Computed values

| Formula | Space group | Case | Functional | Remark | Result | experiment |
|---|---|---|---|---|---|---|
| N2S3Cl2 | - | freestanding sheet | HSE06 | doubtful | ionization potential 7.0 eV | - |
| EuAl2Ge2 | #164 | - | PBEsol | - | magnetic moment 1.4 μB/atom | saturation moment per atom 1.4 μB (trigonal CaAl2Si2-type, single crystal, 2 K, isothermal magnetization) |
| MoWRu4Ni4 | #38 | - | HSE06 | - | volume 13 Å³/atom | - |
| BaSrGeAs2 | P21 | - | PET-OMAD-S (machine-learned potential) | - | formation energy -0.9 eV/atom | - |
| KNaSr2Br6 | #146 | - | PBEsol+D3 | - | formation energy -2.3 eV/atom | - |
| RbCaCO3F | #187 | (11-20) surface, 12.8 Å slab | HSE06 | - | surface energy 0.4 J/m2 | - |
| PtAu2 | #139 | - | r2SCAN | - | density of states within about 0.4 eV of the Fermi level 0.430 states/eV per atom | - |
| TaNbO5 | #11 | - | HSE06 | - | calculated widest gap near the Fermi level 3.569 eV; calculated gap between filled and empty levels 3.569 eV | - |
| SrO2 | #63 | (100) surface, 10.3 Å slab | r2SCAN+D3(BJ) | - | electron affinity 1.3 eV | - |
| Y3Pd4Ga4 | #12 | neutral point defect Ga_Pd (9-fold site), calculated in a cell of 33 atoms | r2SCAN | doubtful: the average over energy may be far from the value at the Fermi level itself, and can even change the other way | density of states within about 0.4 eV of the Fermi level 0.509 states/eV per atom | - |
| Zr4GaPN2 | P-6m2 | (11-20) surface, 8.3 Å film | PBEsol | - | surface energy 2.0 J/m2 | - |
| Ir5CoAl4 | #123 | (110) surface, 6.3 Å slab | HSE06 | - | calculated band gap 0.0 eV | - |
| InGa3Al3Sb7 | P1 | neutral Sb vacancy (site 5 of 7), 28-atom cell | LDA | doubtful | net spin moment of the cell 0.346 μB; largest spin moment on one atom 0.027 μB | - |
| Y4N2S2Se | C2/m | (010) surface, 3.8 Å film | PBEsol | - | electron affinity 3.2 eV | - |
| Ta5Si3 | #69 | point defect Pb_Ta (11-fold site), 1 of 20 replaced | TM | - | density of states within about 0.4 eV of the Fermi level 0.395 states/eV per atom | - |
| MgRh4ZnGa2 | #123 | point defect Hg_Zn, 1 of 4 replaced | HSE06 | - | substitution energy 1.8 eV | - |
| MoCu3Te4 | #215 | neutral point defect V_Te, calculated in a cell of 32 atoms | r2SCAN+SOC | - | density of states within about 0.4 eV of the Fermi level 0.603 states/eV per atom | - |
| Ca2Pt3PdSi4 | #21 | neutral point defect V_Pt (5-fold site), calculated in a cell of 30 atoms | r2SCAN | - | mean outward shift of the defect site's first shell of neighbours -0.162 Å; largest shift of a host atom 0.262 Å | - |
| ScV2B6 | #191 | (10-10) surface, 9.1 Å slab | HSE06 | - | density of states within about 0.2 eV of the Fermi level 0.241 states/eV per atom | - |
| wurtsalt ZnZrN2 | P3m1 | - | PBEsol | - | formation energy -1.0 eV/atom | - |
| Y3TiGa12 | #123 | neutral point defect Ti_Y (site 1 of 2), calculated in a cell of 32 atoms | LDA | - | density of states within about 0.4 eV of the Fermi level 0.431 states/eV per atom | - |
| Sr4ZnIn3 | #123 | (110) surface, 13.9 Å slab | PBEsol | - | work function 3.0 eV | - |
| V8Ru | I4/mmm | (110) surface, 6.3 Å film | HSE06 | - | calculated band gap 0.0 eV | - |
| BaTiAsPO8 | P3 | - | r2SCAN | doubtful: two programs disagree under PBEsol | mean distance from As to its 4 nearest neighbours 1.690 Å | - |